## BaSrLaRuO6 (space group R3)
r2SCAN results
remark: not the ground state; doubtful: two programs disagree under PBEsol
largest atomic spin magnetic moment: 1.824 μ_B

## NiPtF6 (space group R-3, #148), under biaxial strain of -1.5% in the (10-10) plane
PBEsol results
largest atomic spin magnetic moment: 1.608 μ_B
E_strain: 1.613 meV atom⁻¹
⟨σ_∥⟩ (tension positive): -1.434 GPa

## GdCuO2 (space group P6_3/mmc, #194), under biaxial strain of -2% in the (0001) plane
DD-r2SCANH results
largest atomic spin magnetic moment: 6.940 μ_B

## defect chalcopyrite MnGa2Se4, -3.6% biaxial strain parallel to (001), zero out-of-plane strain
v2-sregTM results
largest atomic spin magnetic moment: 4.261 μ_B
lab value: unstrained MnGa2Se4 (I-4): ordered moment 4.8 μB (for Mn, neutron powder diffraction at 4.2 and 3 K)

## BaMo2O4 (space group I4_1/amd, #141), at the lattice parameters of CaMo2O4
WC results
largest atomic spin magnetic moment: 1.343 μ_B

## PdRuF6 (space group R-3, #148), under biaxial strain of +0.5% in the (0001) plane
HSE06 results
largest atomic spin magnetic moment: 1.720 μ_B

## ilmenite NiTiO3
mTASK results
remark: not the ground state
largest atomic spin magnetic moment: 1.730 μ_B
lab value: ordered moment 2.25 μB (ilmenite, for Ni)

## Ni2SiO4 spinel, under biaxial strain of -1.6% in the (110) plane
r2SCAN results
largest atomic spin magnetic moment: 1.679 μ_B
E_strain: 5.908 meV atom⁻¹
⟨σ_∥⟩ (tension positive): -6.455 GPa
lab value: unstrained Ni2SiO4 (Pnma): ordered moment 2.08 μB (for Ni, 2 K, neutron powder diffraction)

## VSnS3Te (space group P3m1, #156)
HSE06+D3(BJ) results
largest atomic spin magnetic moment: 1.386 μ_B

## CaFeOS (space group P2_1, #4)
TASK results
largest atomic spin magnetic moment: 3.526 μ_B

## CsOsF6 (space group R-3, #148), uniaxial strain ∥ [1-100]: +3%, transverse dimensions constant
GAM results
largest atomic spin magnetic moment: 2.206 μ_B
E_strain: 1.292 meV atom⁻¹
tension-positive uniaxial stress: 0.674 GPa

## Cs2MoF5 (space group P4/mmm, #123)
r2SCAN results
remark: not the ground state
largest atomic spin magnetic moment: 1.945 μ_B

## Cu2NiSiO4 (space group P2/m)
AM05+U results
largest atomic spin magnetic moment: 1.741 μ_B

## CoPt3O6 (space group Cmmm, #65), pressurized to 4 GPa
LDA+U results
remark: not the ground state
largest atomic spin magnetic moment: 2.695 μ_B

## Ba2MnTeO6 (space group Fm-3m)
WC results
remark: not the ground state
largest atomic spin magnetic moment: 4.299 μ_B
lab value: ordered moment 4.34 μB (for Mn, 2.1 K, neutron powder diffraction)

## CrSbF6 (space group R-3, #148), +4.5% shear deformation between [1-100] and [0001]
DD-r2SCANH results
largest atomic spin magnetic moment: 2.613 μ_B

## MgMn3OTe3 (space group C2, #5)
HSE06 results
largest atomic spin magnetic moment: 4.421 μ_B

## NiRhF6 (space group R-3, #148)
sX-LDA results
largest atomic spin magnetic moment: 1.847 μ_B

## NiCN2 (space group R-3m, #166)
PBEsol0 results
largest atomic spin magnetic moment: 1.627 μ_B

## NaTbO2 (space group I4_1/amd, #141), under biaxial strain of +0.5% in the (001) plane
PBEsol+U results
largest atomic spin magnetic moment: 5.888 μ_B

## NaCoF6 (space group R-3, #148)
r2SCAN results
remark: doubtful: two programs disagree under PBEsol
largest atomic spin magnetic moment: 1.402 μ_B

## VTl2F4 (space group I4/mmm, #139), +2.4% biaxial strain parallel to (001), zero out-of-plane strain
HSE06 results
largest atomic spin magnetic moment: 2.426 μ_B
E_strain: 7.183 meV atom⁻¹
⟨σ_∥⟩ (tension positive): 2.514 GPa

## Gd2O2S (space group P-3m1, #164), at the lattice parameters of Er2O2S
PBEsol results
largest atomic spin magnetic moment: 6.753 μ_B
lab value: unstrained Gd2O2S (P-3m1): ordered moment 6.78 μB (powder, for Gd, 1.8 K, magnetisation plateau above 12 T)

## SrVF6 (space group R-3m, #166), under biaxial strain of +1% in the (11-20) plane
PBEsol results
largest atomic spin magnetic moment: 0.813 μ_B
E_strain: 0.413 meV atom⁻¹
⟨σ_∥⟩ (tension positive): 0.484 GPa

## CrCl3 (space group R-3c)
LDA+U+SOC results
largest atomic spin magnetic moment: 3.000 μ_B
magnitude of the largest atomic orbital magnetic moment: 0.034 μ_B
lab value: CrCl3 (vacancy-ordered CdCl2 type): ordered moment 3 μB (for Cr)

## Ba2LaRuO6 (space group R-3, #148)
LDA results
remark: not the ground state
largest atomic spin magnetic moment: 1.837 μ_B
lab value: Ba2LaRuO6 (P-1): ordered moment 1.96 μB (powder, for Ru, neutron diffraction)

## FrRuF6 (space group R-3, #148)
r2SCAN+rVV10 results
largest atomic spin magnetic moment: 1.835 μ_B

## Ru3NbN4 (space group Pm-3m, #221)
GAM results
remark: doubtful
largest atomic spin magnetic moment: 0.771 μ_B

## CdVO3 (space group Cmcm)
LDA results
largest atomic spin magnetic moment: 0.913 μ_B

## RuSeF (space group P3m1), on the lattice of RuSF
r2SCAN+rVV10 results
largest atomic spin magnetic moment: 0.862 μ_B

## CsVS2 (space group C2/c, #15)
HSE06 results
remark: doubtful: the run may have ended in a false, metastable or unconverged electronic or spin state
largest atomic spin magnetic moment: 0.831 μ_B

## LiMn2IO6 (space group R3)
HSE06 results
largest atomic spin magnetic moment: 4.245 μ_B